| Compound | Symmetry | Case | Theory | Remark | Result | expt. |
|---|---|---|---|---|---|---|
| rubidium gold iodide (Rb4AuI3) | No. 65 | under 2 GPa | HSE06 | - | calculated minimum direct energy gap 3.932 eV | - |
| BaAgO4 | P-1 | - | r²SCAN | - | V/N 15.8 A^3/atom | - |
| CaZn2Sn intermetallic | No. 225 | - | HSE06 | - | B_0 43 GPa | - |
| Ga3InN3As | No. 8 | +2% (010) biaxial strain | r²SCAN | - | maximum distance from As to its first-shell neighbors 2.570 Å; out-of-plane strain normal to (010) -1.261 % | - |
| Mg2Sc2Cu intermetallic | No. 139 | -1% strain applied along the [100] axis | PBEsol | without LO-TO splitting | highest Γ-point phonon frequency 259 1/cm | - |
| ordered Mg0.8Zn0.2S | No. 119 | - | PET-OMat-S (machine-learned potential) | - | single-crystal elastic constant C44 29.58 GPa; VRH Poisson's ratio 0.334; longitudinal acoustic velocity (polycrystalline average) 5.997 km/s; speed of sound (shear waves, polycrystal) 2.998 km/s; Debye characteristic temperature from elastic data 354.6 K | - |
| nickel nitride (Ni3N) | No. 187 | - | PET-OMat-S (machine-learned potential) | - | B_0 212 GPa | - |
| W7Ag intermetallic | No. 12 | - | SevenNet-0 (machine-learned potential) | - | Voigt–Reuss–Hill shear modulus 39.64 GPa; Hill-averaged Young's modulus 113.7 GPa; VRH Poisson's ratio 0.434; longitudinal acoustic velocity (polycrystalline average) 4.372 km/s; speed of sound (shear waves, polycrystal) 1.494 km/s; Debye characteristic temperature from elastic data 199.5 K | - |
| ordered In0.8Al0.2P0.8Sb0.2 | No. 160 | - | PBEsol | - | B_0 62 GPa | - |
| ordered Al0.75Ga0.25P0.5As0.25Sb0.25 | No. 25 | - | HISS | - | longitudinal acoustic velocity (polycrystalline average) 6.246 km/s; speed of sound (shear waves, polycrystal) 3.608 km/s; Debye characteristic temperature from elastic data 420.6 K | - |
| IrIn2 intermetallic | No. 140 | - | optB88-vdW | doubtful | DOS within ~0.2 eV of E_F 0.550 states/eV per atom | - |
| ordered Mg0.5Hg0.5S | No. 115 | - | AK13 | - | relative permittivity ε_r (electronic contribution, averaged over directions) 4.783; static refractive index n(0) averaged over directions 2.187 | - |
| Ca3Cu2Ga intermetallic | No. 123 | - | MACE-MPA-0 (machine-learned potential) | - | single-crystal elastic constant C44 26.34 GPa; VRH Poisson's ratio 0.234; longitudinal acoustic velocity (polycrystalline average) 4.326 km/s; speed of sound (shear waves, polycrystal) 2.549 km/s; Debye characteristic temperature from elastic data 294.2 K | - |
| ordered Cd0.75Zn0.25Te0.75S0.25 | No. 25 | - | PBEsol+D3 | - | lowest Γ-point phonon frequency excluding acoustic modes (imaginary reported as negative) 15.61 1/cm | - |
| cadmium mercury telluride (Cd2HgTe3) | No. 156 | - | PBEsol | without LO-TO splitting | highest Γ-point phonon frequency 149 1/cm | - |
| Al2ZnO4 spinel | No. 227 | -1% (110) biaxial strain | PBEsol | without LO-TO splitting | highest Γ-point phonon frequency 764 1/cm | unstrained Al2ZnO4 (Fd-3m): highest zone-centre phonon 758 cm⁻¹ (single crystal, Raman) |
| Zr2TaRh intermetallic | No. 123 | - | PET-OMat-S (machine-learned potential) | - | Voigt–Reuss–Hill shear modulus 34.25 GPa; Hill-averaged Young's modulus 95.24 GPa; single-crystal elastic constant C11 175.7 GPa; single-crystal elastic constant C12 160.6 GPa; single-crystal elastic constant C13 115.9 GPa; single-crystal elastic constant C33 177.1 GPa | - |
| V3Hg intermetallic | No. 223 | - | PBEsol | without LO-TO splitting | highest Γ-point phonon frequency 250 1/cm | - |
| ordered Sr0.5Ca0.5AgCuSi2 | No. 21 | - | LDA | - | V/N 17.3 A^3/atom | - |
| InGaSbAs | Pm | - | r²SCAN | - | density 5.507 g/cm3; average nearest-neighbor distance 2.580 Å; lattice parameter a 7.517 Å; b lattice parameter 4.321 Å; c 7.523 Å; conventional unit cell angle β 109.8 degrees | - |
| magnesium thallium gallium nitride (Mg6TlGaN) | No. 216 | - | optPBE-vdW | - | B_0 50 GPa | - |
| indium tantalum oxide (InTaO4) | No. 14 | - | r²SCAN | - | V/N 12.1 A^3/atom | InTaO4 (P2/c): volume 11.98 Å³/atom (diffraction) |
| lanthanum iron antimonide (La3FeSb) | No. 99 | - | HSE06 | - | DOS within ~0.2 eV of E_F 0.641 states/eV per atom | - |
| HgBe3S3Se | No. 160 | - | SOGGA11-X | - | calculated bandgap 2.95 eV | - |
| platinum manganese sulfide (PtMnS4) | No. 10 | - | r2SCAN+rVV10 | not the ground state | calculated bandgap 0.21 eV | - |
| ordered Ba0.5Sr0.5Y2O4 | No. 216 | - | SevenNet-l3i5 (machine-learned potential) | - | B_0 105 GPa | - |
| YCdNS | R-3m | - | r2SCAN+D3(BJ) | - | lowest Γ-point phonon frequency excluding acoustic modes (imaginary reported as negative) 47.46 1/cm | - |
| fcc Ir | No. 225 | - | r²SCAN | - | resistivity ρ at 300 K 4.7 μΩ-cm | resistivity 5.3 μΩ cm (298 K, near room temperature) |
| Tl2NaRhF6 | Fm-3m | - | PBEsol | - | B_0 50 GPa | - |
| strontium lithium magnesium phosphide (Sr3Li2Mg2P4) | No. 164 | - | PBEsol | - | calculated minimum direct energy gap 1.705 eV | - |
| RbP3 | I4/mcm | - | r2SCAN+D3(BJ)-ATM | - | lowest Γ-point phonon frequency excluding acoustic modes (imaginary reported as negative) 14.37 1/cm; relative permittivity ε_r (electronic contribution, averaged over directions) 4.776; static refractive index n(0) averaged over directions 2.185 | - |
| Nb2W4Mo3 | P-3m1 | - | r²SCAN | - | calculated bandgap 0.00 eV | - |